DFT results

crystal; space group; case; measured; theory; remark; result
Al₂BiTiO₆; R3, #146; +3% shear strain between [11-20] and [1-100]; -; DFT (PBEsol); -; "max. atomic spin moment ms 0.812 μ_B; strain energy per atom 1.081 meV per atom; shearing stress 2.271 GPa"
MoTiSe4; -; sheet, on the lattice of HfTiSe4; -; DFT (PBE); -; "DOS near EF (about ±0.2 eV) 0.655 states/eV per atom; spin polarization around the Fermi energy -1.36 %; max. atomic spin moment ms 0.516 μ_B"
Nb4C3Si; P63/mmc; -; -; DFT (PBE); doubtful; DOS near EF (about ±0.4 eV) 0.400 states/eV per atom
Zr2AlN; P63/mmc; +2% biaxial strain in the (0001) plane; -; DFT (PBEsol); -; DOS near EF (about ±0.2 eV) 0.392 states/eV per atom
ZnHgSiSe₂S₂; P-4, #81; -3% biaxial strain in the (110) plane; -; DFT (PBEsol); doubtful; directional harmonic mean hole mass ⟨1/mh*⟩⁻¹ 0.559 m_e
ZrSiC2; P63mc; -; -; DFT-LDA; -; calculated Eg^dir 0.842 eV
Sn3GeO8; Immm; -; -; DFT (PBEsol); -; calculated bandgap energy 0.89 eV
tetragonal perovskite barium titanate; -; at 8 GPa; BaTiO3 (P4mm) at ambient pressure: volume = 12.81 Å³/atom (298 K, diffraction); DFT (PBE); -; cell volume per atom 12.6 A^3/atom
anti-Ruddlesden–Popper Bi₂Ca₄O; -; +1.5% uniaxial strain along [001]; -; DFT (PBEsol); -; lowest zone-center optical phonon frequency (negative if imaginary) -41.19 cm-1
Sb; I41/amd; -; -; DFT (PBEsol); -; "DOS near EF (about ±0.4 eV) 0.527 states/eV per atom; maximum zone-centre phonon frequency ω_max of the modelled cell 103.8 cm-1"
cobalt chloride (CoCl₂); -; two-dimensional structure, +1.5% uniaxial strain along a shortest lattice vector; -; DFT (PBE); -; "max. atomic spin moment ms 2.468 μ_B; strain energy per atom 0.248 meV per atom; uniaxial stress (tension positive) 0.411 N/m"
SnHf₂O₆; P-3m1, #164; at 5 GPa; -; PET-MAD-S 1.6+D3(BJ) (machine-learned potential); -; cell volume per atom 10.5 A^3/atom